Benchmark for TlPbPS4 (Pnma)

Density
- measured: 5.405 g/cm³ (orthorhombic, X-ray density)
- calculated, r2SCAN+rVV10: 5.42 g/cm³

Volume
- measured: 25.05 Å³/atom (293 K, diffraction)
- calculated, r2SCAN+rVV10: 24.98 Å³/atom